Computed values

Within MACE-MPA-0 (machine-learned potential), Nb5Cr (#123) is found to have an E_form of 0.0 eV/atom. RuCo2Ni2Si10 (#160) (at 12 GPa) was studied in MS-B86bl, where its cell volume per atom equals 12 Å3/atom. GaNbO4 (Pnc2) was studied in GGA-PBEsol, where its polycrystalline shear wave velocity equals 3.425 km/s and its Debye temperature from elastic wave velocities equals 520.7 K. Within r2SCAN+rVV10, Ca2CrP3 (#2) is found to have a cell volume per atom of 20 Å3/atom. Within PET-OMat-S (machine-learned potential), Ag3InSnBi (#146) (+3% shear strain between [0001] and [1-100]) (remark: doubtful: the cells may differ in a second way, such as a distortion that only some of them made, so their differences needn't come from the stated change) is found to have an energy difference ΔE with respect to the unstrained lattice of -0.001 meV per atom and a τ of 0.163 GPa. In experiments on Te0.4Se0.6 (alloy, P3121), the band gap is 1.25 eV (film, transmittance and reflectance). Within DD-r2SCANH, Se3Te2 (Cc) (+3.6% biaxial strain in the (001) plane) is found to have a calculated E_gap of 1.6 eV. C12H8AuN5O3 (#5) was studied in HISS+SOC, where its calculated minimum direct energy gap equals 3.045 eV and its harmonic mean of the directional hole effective masses equals 1.766 m_0. Within GW (G0W0 from r2SCAN), Al2PAs (#160) is found to have a calculated E_gap of 2.2 eV. Within r2SCAN-L, NaInSbH (#186) (remark: doubtful: it includes the strain energy of another functional's geometry) is found to have an E_form of -0.3 eV/atom. CaNi2GeSi (P4/nmm) was studied in GGA-PBEsol, where its E_form equals -0.6 eV/atom. Fe2InSi (P4/mmm) was studied in GGA-PBEsol, where its E_form equals -0.1 eV/atom. Fe3SnGe (R-3m) (spins 120° order) was studied in GGA-PBEsol, where its magnetic moment per atom equals 0.0 Bohr magnetons per atom.